Calculations on Sn2Bi2Te5 (space group P-3m1) with r2SCAN+rVV10 yield a m_h* (harmonic average over directions) of 0.192 m_e. With vdW-DF3-opt2, we obtain for Hf3GaN2 (space group Immm) a density of states within about 0.2 eV of the Fermi energy of 0.293 states/eV per atom. With MACE-MPA-0 (machine-learned potential), we obtain for TaAs (space group I4_1md) (under +1.5% shear between [001] and [110]) a ΔE vs. the undeformed cell of 1.685 meV per atom and a shear stress of 2.062 GPa. With r2SCAN, we obtain for tetragonal scheelite BiVO4 (uniaxial strain ∥ [001]: +2%) an ε(0) of 99.9. When unstrained BiVO4 (monoclinic scheelite) is measured, the static permittivity is 68 (ceramic, at microwave frequency). With PBEsol, we obtain for Sr2BeP2 (space group Cmc2_1) an E_f of -0.92 eV/atom. Calculations on Na2ThAu2Se4 (space group C2/m) with PET-MAD-S 1.6 (machine-learned potential) yield a lowest Γ-point phonon frequency excluding acoustic modes (imaginary reported as negative) of 43.54 cm^-1. With PBEsol, we obtain for Al3PBi2 (space group P3m1) an elastic stiffness c33 of 104.7 GPa, an elastic stiffness c44 of 22.99 GPa, a Voigt-Reuss-Hill Poisson ratio ν_VRH of 0.287, a polycrystalline longitudinal sound velocity of 4.044 km s⁻¹, a polycrystalline transverse sound velocity of 2.209 km s⁻¹ and a θ_D from the mean sound velocity of 242.3 K. With PBEsol, we obtain for GeO2 (space group I-42d) a highest phonon frequency at q = 0 for the cell used in the calculation of 901.8 cm^-1. Calculations on γ-InSe (uniaxially strained by -2.4% along [11-20], zero transverse strain) with r2SCANh yield a calculated E_g (direct) of 1.442 eV. Measurements on unstrained InSe (rhombohedral, R3m) find a smallest direct gap of 1.35 eV. With rVV10, we obtain for In2PbGeTe2 (space group Cm) (+1% isotropic strain within the (001) plane) (remark: without LO-TO splitting) a top zone-centre optical mode of 201 cm^-1. With r2SCAN, we obtain for Mg2PbHg3Se3Te3 (space group Cm) an atomic volume of 32.4 Å3/atom. Calculations on ZnSe (uniaxial strain ∥ [110]: +0.75%) with PBEsol (remark: doubtful) yield an ε(0) of 10.4. Measurements on unstrained ZnSe (zincblende, F-43m) find a static permittivity of 9.2. With vdW-DF3-opt1, we obtain for ordered BeMgS0.5Te1.5 (space group P-4m2) a calculated energy band gap of 1.86 eV. Calculations on Sr3Ti2SnO9 (space group P-3m1) with PBEsol yield an incompressibility of 175 GPa. Calculations on B2PAs (space group Pmc2_1) (+2.4% isotropic strain within the (001) plane) with GFN1-xTB (tight binding) yield a lowest Γ-point phonon frequency excluding acoustic modes (imaginary reported as negative) of 129.3 cm^-1. With MACE-MPA-0 (machine-learned potential), we obtain for Sc2MnAuC (space group P4/mmm) (remark: not the ground state) an E_f of -0.55 eV/atom. With HSE06+D3(BJ), we obtain for α-Bi2SeO5 (uniaxial strain ∥ [001]: -0.8%) a calculated energy band gap of 4.10 eV. Calculations on YTlGeBr6 (space group P312) with SevenNet-l3i5 (machine-learned potential) (remark: without LO-TO splitting) yield a top zone-centre optical mode of 177 cm^-1. With HSE06, we obtain for Rb2TlKH4 (space group Cmmm) (remark: without LO-TO splitting) a top zone-centre optical mode of 794 cm^-1. Calculations on Hf2PdAu3 (space group P4mm) with LDA yield a density of states within about 0.2 eV of the Fermi energy of 0.299 states/eV per atom. With HSE06, we obtain for SrSn3Te3Se (space group Amm2) an atomic volume of 32.5 Å3/atom. Calculations on rock-salt YN (space group Fm-3m) (+1% biaxial strain in the (001) plane) with HISS yield a calculated E_g (direct) of 2.116 eV, a ΔE vs. the undeformed cell of 3.418 meV per atom and an average of the two in-plane principal stresses (tension taken as positive) of 3.685 GPa. Measurements on unstrained YN (Fm-3m) find a smallest direct gap of 1.45 eV (powder, optical absorption edge). With MACE-MPA-0 (machine-learned potential), we obtain for PbO2 (space group Pnnm) (at 1.5 GPa) a lowest Γ-point phonon frequency excluding acoustic modes (imaginary reported as negative) of 52.38 cm^-1. Calculations on Zr8AgAuIn2 (space group C2/m) with PBEsol yield an incompressibility of 105 GPa. With LDA, we obtain for Al3BP3Sb (space group Pmm2) (on the lattice of Al3BP3As) a calculated energy band gap of 0.00 eV. Calculations on ordered AlAs0.2Sb0.8 (space group R3m) with PBEsol yield an electron effective mass m* of 0.11 m_e. Calculations on Bi2O3 (space group R-3c) with r2SCAN yield an ε(0) of 48.2. As measured, Bi2O3 (P21/c) has a static permittivity of 18.2 (298 K, at 2 MHz). Calculations on Cd2InBiO6 (space group R3) with HSE06 yield a calculated E_g (direct) of 1.444 eV. Calculations on gamma-Mg2GeO4 with HISS yield a calculated E_g (direct) of 6.609 eV. When Mg2GeO4 (spinel, Fd-3m) is measured, the optical gap is 5.1 eV (film, spectroscopic ellipsometry). Calculations on GaAl2As3 (space group I-4m2) (+2.4% isotropic strain within the (110) plane) with TASK yield a calculated E_g (direct) of 2.196 eV. With HSE06, we obtain for RbSi (space group P-62m) a calculated energy band gap of 1.82 eV. Calculations on Ba3SrAg4S6 (space group Cm) with r2SCAN (remark: without LO-TO splitting) yield a top zone-centre optical mode of 266 cm^-1.